{"formula": "Ta", "sg": "Im-3m", "case": "+1% biaxial strain in the (001) plane", "xc": "r2SCAN meta-GGA", "300 K lattice-scattering resistivity in the basal plane [μΩ-cm]": 15.38, "phonon-induced electrical resistivity in the c direction at 300 K [μΩ-cm]": 14.72, "electron-phonon coupling constant λ": 1.048, "average distance an electron travels between collisions at 300 K [nm]": 3.233, "experimental value": "unstrained Ta (Im-3m): electron–phonon coupling constant 0.69 (empirical, from tunnelling, Tc and specific heat); unstrained Ta (bcc, Im-3m): resistivity 12.4 μΩ cm (293 K), resistivity 12.45 μΩ cm (298 K)"}
{"formula": "hexagonal CaZn5", "sg": "P6/mmm", "case": "in the CaCu5 lattice", "xc": "GGA-PBEsol", "300 K lattice-scattering resistivity in the basal plane [μΩ-cm]": 8.886, "phonon-induced electrical resistivity in the c direction at 300 K [μΩ-cm]": 6.304, "electron-phonon coupling constant λ": 0.292, "average distance an electron travels between collisions at 300 K [nm]": 15.51}
{"formula": "MoVN2", "sg": "P-6m2", "case": "on the lattice of NbVN2", "xc": "r2SCAN meta-GGA", "300 K lattice-scattering resistivity in the basal plane [μΩ-cm]": 14.20, "phonon-induced electrical resistivity in the c direction at 300 K [μΩ-cm]": 201.7, "electron-phonon coupling constant λ": 0.356, "average distance an electron travels between collisions at 300 K [nm]": 6.194}
{"formula": "Nb2AlC MAX phase", "xc": "GGA-PBEsol", "300 K lattice-scattering resistivity in the basal plane [μΩ-cm]": 12.04, "phonon-induced electrical resistivity in the c direction at 300 K [μΩ-cm]": 56.42, "electron-phonon coupling constant λ": 0.357, "average distance an electron travels between collisions at 300 K [nm]": 8.883, "experimental value": "resistivity 29 μΩ cm (300 K), resistivity 39 μΩ cm (295 K)"}